Formula & Space group & System & Method & Remark & Result & lab value \\
\hline
TaVC2 & No. 123 & - & PBEsol & - & E_f -0.54 eV per atom & - \\
LaPd5 & P6/mmm & - & PBE & - & a-axis lattice constant 5.381 Å; lattice constant c 4.506 Å & a = 5.3, c = 4.431 Å (diffraction) \\
NiPd (11-20) & No. 187 & 6.6 Å thin film & r2SCAN & - & average DOS within approximately ±0.2 eV of the Fermi level 0.773 states/eV per atom; spin polarization P close to the Fermi level -56.47 %; highest spin moment of any atom 1.001 Bohr magnetons & - \\
MoNaSO & No. 160 & - & PBEsol & - & E_f -1.19 eV per atom & - \\
Bi2Sb4Se2Te7 & Cm & sheet, 2 layers & PBE+D3 & doubtful & E_vac − E_CBM 4.47 eV & - \\
Cd4MgSTe4 (010) & No. 8 & 6.9 Å thin film & r2SCAN & - & E_vac − E_CBM 3.58 eV & - \\
MnCo2Ti (110) & No. 225 & 6.0 Å thin film & LDA & - & surface energy σ 2.63 J m-2 & - \\
Pt2SSe3 & P2/m & sheet, 1 layer & r2SCAN+D3(BJ) & - & ionization potential (IP) 6.06 eV & - \\
YNaSeS & No. 8 & - & r2SCAN & - & average distance from S to its 6 nearest neighbors 2.867 Å; average distance from Se to its 6 nearest neighbors 2.919 Å & - \\
BaSb2O6 & P-31m & neutral O vacancy, 27-atom cell, from the pure elements & PBEsol & - & defect formation enthalpy ΔHf 3.72 eV & - \\
Mo2SSe3 & No. 11 & - & PBE+D3(BJ) & - & directional harmonic mean hole mass ⟨1/mh*⟩⁻¹ 0.929 m₀ & - \\
NiAsSe & P213 & - & PBE+SOC & - & average DOS within approximately ±0.4 eV of the Fermi level 0.503 states/eV per atom & - \\
AlGaN2 & No. 156 & - & PBE & doubtful: it includes the strain energy of another functional's geometry & E_f -0.84 eV per atom & - \\
NaMnP & P4/nmm & (100) surface, 5.6 Å film & r2SCAN & - & average DOS within approximately ±0.2 eV of the Fermi level 0.434 states/eV per atom; spin polarization P close to the Fermi level 32.85 %; highest spin moment of any atom 2.985 Bohr magnetons & - \\
InGaSSe & P-3m1 & sheet, 2 layers & r2SCAN+rVV10 & - & ionization potential (IP) 6.16 eV & - \\
NiCoSi2 (010) & No. 26 & 17.5 Å thin film & PBE & - & average DOS within approximately ±0.2 eV of the Fermi level 0.431 states/eV per atom & - \\
MoWSe3Te & No. 31 & free-standing 2D crystal, 1L & PBE+D3(BJ) & - & electron band mass 0.54 m₀ & - \\
Sr2CuO3 & Immm & (001) surface, 19.0 Å film & r2SCAN & - & workfunction 1.98 eV & - \\
CoPt & C2/m & (001) surface, 4.4 Å film & PBEsol & - & workfunction 5.41 eV & - \\
fcc Co & - & neutral interstitial nitrogen (N_i), 27-atom supercell, referenced to the pure elements & PBEsol & - & defect formation enthalpy ΔHf -0.11 eV & - \\
pyrite-type PdSe2 & - & antimony-for-selenium substitution (Sb_Se), 1 out of 16 & PBEsol & - & average DOS within approximately ±0.4 eV of the Fermi level 0.554 states/eV per atom & - \\
Al2Mo4CN & No. 164 & - & MACE-MPA-0 (machine-learned potential) & - & GH 83.60 GPa; VRH-averaged elastic modulus E 218.6 GPa; single-crystal elastic constant C11 277.5 GPa; single-crystal elastic constant C12 106.8 GPa; single-crystal elastic constant C13 162.7 GPa; single-crystal elastic constant C33 305.2 GPa & - \\
IrTaTe4 & - & free-standing 2D crystal & LAK & - & E_vac − E_CBM 4.37 eV & - \\
CdZnMg10O12 & No. 2 & - & PBE & - & calculated bandgap 3.03 eV & - \\
SnGe3 & No. 42 & neutral tin on the germanium site (Sn_Ge) (next to 2 Ge and 2 Sn), 32-atom simulation cell & r2SCAN & - & average DOS within approximately ±0.4 eV of the Fermi level 0.067 states/eV per atom & - \\
Mo3WTe8 & No. 6 & - & PBE+D3(BJ) & - & average DOS within approximately ±0.4 eV of the Fermi level 0.348 states/eV per atom & - \\
C & No. 141 & substitutional phosphorus dopant (P_C), (001)-oriented, in-plane biaxial strain of -1%, 1 of 32 sites doped & PBE & doubtful: it includes the strain energy of another functional's geometry & energy of substitution 6.95 eV & - \\
CrMoSi4 & No. 12 & - & LDA & - & average DOS within approximately ±0.4 eV of the Fermi level 0.166 states/eV per atom & - \\
In4SbP3 & P-43m & Si substituting for Sb, 1 in 4 & PBEsol & - & calculated energy gap between occupied and unoccupied states 0.000 eV & - \\
Co8GeSi7 & No. 146 & iron-for-cobalt substitution (Fe_Co) (site 4 of 4), 1 out of 16 & PBEsol & - & energy of substitution 0.29 eV & - \\
beta-GaS & No. 194 & free-standing 2D crystal, 1L & PBE+D3(BJ) & - & average nearest-neighbor distance 2.343 Å; out-of-plane distance between the outermost atoms 4.642 Å; a-axis lattice constant 3.587 Å & - \\
ZrHf3S5Se3 & No. 8 & vanadium-for-hafnium substitution (next to 4 S and 2 Se), 1 out of 6 & r2SCAN+D3(BJ)-ATM & - & calculated energy gap between occupied and unoccupied states 0.000 eV & - \\